With HSE, we obtain for antifluorite Na2Se (Fm-3m) an a-axis length of 6.795 Å. In the lab, it shows a = 6.81 Å (fluorite, X-ray diffraction). Calculations on Th7Rh3 (P63mc) with r2SCANh yield a V/N of 27.2 Å³ per atom. In experiments on it, the volume is 27.40 Å³/atom (diffraction). With GGA-PBE, we obtain for orthorhombic YF3 an a-axis length of 6.187 Å, a unit cell dimension b of 6.926 Å and a unit cell dimension c of 4.833 Å. In experiments on YF3 (Pnma), a = 6.367, b = 6.858, c = 4.393 Å (orthorhombic beta-YF3 type, 293 K, Pnma setting, X-ray diffraction, on the paper's own axes). With PBE0, we obtain for CdCs2Ge3S8 (P2_12_12_1, No. 19) (r2SCAN+rVV10 optimized structure) a calculated smallest direct gap of 4.13 eV. In the lab, it shows a band gap of 3.38 eV (orthorhombic). With LAK, we obtain for BaV2O8Se (Pnma, No. 62) (using the r²SCAN-relaxed structure) a calculated smallest direct gap of 2.29 eV. Experimentally, it has a band gap of 2.13 eV (powder, UV-vis diffuse reflectance). Calculations on alpha′-V2NaO5 with PBE+D3 yield an a-axis length of 3.597 Å, a unit cell dimension b of 11.276 Å and a unit cell dimension c of 4.790 Å. In experiments on it, a = 3.61 Å (X-ray diffraction, on the paper's own axes). With LDA, we obtain for rock-salt MgS a ΔHf of -1.54 eV atom⁻¹. In experiments on it, the formation enthalpy is -346 kJ/mol (298.15 K). Calculations on rhombohedral CsGeBr3 (R3m) with revTPSS yield a ΔHf of -1.17 eV atom⁻¹. Calculations on Bi2Ge3O9 (P6_3/m, No. 176) with B3LYP yield an effective isotropic shear modulus μ of 29.3 GPa, a polycrystalline Young's modulus E of 68.3 GPa, an isotropic Poisson's ratio of 0.165, a C11 of 86.5 GPa, a C12 of 5.4 GPa and a C13 of 17.0 GPa. Calculations on rock-salt PbSe with HSE06+D3 yield an εs of 130.0. Experimentally, it has a static permittivity of 250 (298 K, from measured phonon frequencies via Lyddane-Sachs-Teller relation). With r²SCAN, we obtain for B2 HfCo (Pm-3m) a magnetic moment per atom of 0.48 Bohr magnetons per atom. Calculations on Hg2Pt (P4/mmm, No. 123) with vdW-DF2 yield an a-axis length of 5.046 Å and a unit cell dimension c of 3.110 Å. As measured, Hg2Pt (P4/mmm) has a = 4.68, c = 2.91 Å.